* rhombohedral Sc2FeVO6 (space group R3), biaxial ε∥ = -2.4%, (0001) plane: rMS-RPBEl net magnetic moment 0.64 μB/atom
* orthorhombic Co2PtGaGe (space group Amm2), at p = 6 GPa: DFT-PBEsol lattice constant a 4.923 Å, lattice constant b 4.083 Å, lattice constant c 7.016 Å, density 10.72 g/cm³, mean distance to the nearest neighbour 2.339 Å, mean distance from the Ga site to its 7 nearest neighbours 2.543 Å
* tetragonal CaAl2Te4 (space group I422): r2SCAN+rVV10 volume 31.5 Å³/atom
* trigonal In2AlP2As (space group P3m1), biaxial ε∥ = -0.8%, (0001) plane: DFT (r2SCAN) volume 24.4 Å³/atom
* orthorhombic ordered CrTa0.5Nb0.5C2 (space group Imma), Imma atomic arrangement with 62% mixed pairs: PBEsol+DMFT (remark: not the ground state) largest lasting moment of a d shell in the paramagnet 1.850 μB, largest instantaneous moment of a d shell 2.515 μB
* rhombohedral Y3Mn3Zn2N2 (space group R-3m): DFT-PBEsol density of states within about 0.4 eV of the Fermi level 0.672 states/eV per atom, spin polarisation near the Fermi level -16.61 %, largest spin moment on one atom 2.854 μB
* orthorhombic MoV2Ge (space group Ama2): DFT (r2SCAN) formation energy -0.38 eV/atom
* rhombohedral Pb4CdS3Se2 (space group R3m), biaxial ε∥ = +1.5%, (11-20) plane: DFT (r2SCAN) energy relative to the unstrained cell 2.489 meV/atom, mean in-plane stress, positive in tension 0.812 GPa
* trigonal Ti3VAl2N2 (space group P-3m1), P-3m1 atomic arrangement with 17% mixed pairs: PBEsol+DMFT largest lasting moment of a d shell in the paramagnet 0.326 μB, largest instantaneous moment of a d shell 1.868 μB, mass enhancement of the quasiparticles 1.253
* orthorhombic RhNiAg2Al4 (space group Imm2): DFT-PBEsol formation energy -0.44 eV/atom
* monoclinic HfTaW2O8 (space group C2/m): DFT (r2SCAN) volume 11.7 Å³/atom
* monoclinic ordered K2Na0.5Li0.5BP2 (space group Cm), at p = 3 GPa: DFT (LDA) hole mass (harmonic mean over directions) 0.915 m_e
* L12 TiIr3, at p = 6 GPa: PET-OMat-S (machine-learned potential) volume 14.3 Å³/atom; vs lab value: TiIr3 (Pm-3m) at ambient pressure: volume 14.36 Å³/atom (diffraction)
* monoclinic ordered Ga0.375Al0.625As (space group Cm): GFN1-xTB (tight binding) volume 22.5 Å³/atom
* GeFBr (space group C2/m): rev-vdW-DF2 volume 23.8 Å³/atom
* AsH4Br (space group P4/nmm): HSE06+D3 volume 13.9 Å³/atom